Computed values

According to PET-OMat-S (machine-learned potential), NbCoCu in #74 (under uniaxial strain of -2.4% in the [001] direction) has a volume per atom of 13.2 Å3/atom.
At the GGA-PBEsol level, Sc2CoSiN4 in #187 shows a lattice constant a of 3.240 Å, a lattice parameter c of 9.910 Å, a ρ_calc of 4.293 g/cm^3 and an average nearest-neighbor distance ⟨dNN⟩ of 1.919 Å.
According to PET-OMat-S (machine-learned potential), Pd3NiGe4 in #6 (at 7.5 GPa) has a volume per atom of 15.1 Å3/atom.
According to GGA-PBE, TiPdSi2 in #26 (biaxially strained by +2% in the (010) plane, cell otherwise fixed) has a DOS within ~0.4 eV of EF of 0.575 states/eV per atom, an energy relative to the unstrained structure of 10.46 meV per atom and an avg. in-plane stress (+ = tension) of 5.461 GPa.
At the GGA-PBEsol level, Ag6InSi in P4/mmm (+1.5% biaxial strain in the (001) plane, other dimensions held) shows a DOS within ~0.2 eV of EF of 0.297 states/eV per atom, an energy relative to the unstrained structure of 4.832 meV per atom and an avg. in-plane stress (+ = tension) of 3.173 GPa.
At the GGA-PBEsol level, TiSiC2 in #160 shows a formation enthalpy of -0.09 eV/atom.
At the PET-OMat-S (machine-learned potential) level, PbSi5C6 in #156 ((0001) biaxial strain, ε = -2.4%) shows an energy relative to the unstrained structure of 19.26 meV per atom and an avg. in-plane stress (+ = tension) of -11.64 GPa.
At the DFT-LDA level, cubic perovskite CsPbF3 (under uniaxial strain of +1% in the [111] direction) shows a volume per atom of 21.0 Å3/atom. Experimentally, unstrained CsPbF3 (Pm-3m) has a volume of 21.77 Å³/atom (diffraction).
According to TPSS, NaWO2 in R-3m (remark: doubtful: it includes the strain energy of another functional's geometry) has a formation enthalpy of -1.55 eV/atom.
According to MACE-MPA-0 (machine-learned potential), MnFe2Ni9 in #123 ((001) biaxial strain, ε = +1%) has an energy relative to the unstrained structure of 1.870 meV per atom and an avg. in-plane stress (+ = tension) of 2.590 GPa.
According to MACE-MPA-0+D3(BJ) (machine-learned potential), BiTaC2 in #160 (remark: doubtful: it relaxed to a cell whose proportions differ from the given one's by over 8%) has a min. optical phonon freq. at Γ (imag. as negative) of 45.24 1/cm.
At the r²SCAN level, SnSiO4 in #3 shows a static dielectric constant κ of 6.8.
At the revPBE level, VNi2Pb in #225 (remark: doubtful: it includes the strain energy of another functional's geometry) shows a formation enthalpy of 0.28 eV/atom.
At the HSE level, WS3 in #130 shows a computed lowest direct band-gap energy E_dir of 1.465 eV.
According to PET-MAD-S 1.6 (machine-learned potential), TiMoN2 in #187 (remark: without LO-TO splitting) has a highest Γ-point phonon frequency of 647 1/cm.
According to DFT-LDA, PbGe2Se3 in #164 (biaxially strained by +1.6% in the (0001) plane, cell otherwise fixed) has an energy relative to the unstrained structure of 5.202 meV per atom and an avg. in-plane stress (+ = tension) of 2.203 GPa.
According to HSE06@PBE, an ultrathin sheet of PtS2 has an ionization potential of 6.98 eV.
At the GGA-PBEsol level, InGa2AlO6 in R3 shows an orientationally averaged effective hole mass (harmonic average) of 1.637 m_0.
At the r²SCAN level, ScGa2AlN4 in #111 shows a volume per atom of 11.9 Å3/atom.
At the DFT-LDA level, Ga5N2As3 in #44 (at 12 GPa) shows a volume per atom of 15.5 Å3/atom.
At the r²SCAN level, LaLuTi2O6 in I-42m shows a DOS within ~0.2 eV of EF of 0.583 states/eV per atom.
According to GGA-PBE, Cr2HfCN2 in #139 (constrained to the Ti2HfCN2 lattice) has a DOS within ~0.2 eV of EF of 0.521 states/eV per atom, a spin polarization around the Fermi energy of 66.13 % and a highest spin magnetic moment among all atomic sites of 2.657 Bohr magnetons.
At the rev-vdW-DF2 level, YGe2SbTe5 in #156 shows a volume per atom of 30.3 Å3/atom.
According to HSE06@PBE, ZnSe (biaxially strained by -2.25% in the (110) plane, cell otherwise fixed) has a computed lowest direct band-gap energy E_dir of 2.523 eV. In experiments on ZnSe (F-43m), the band gap is 2.7 eV (p-type).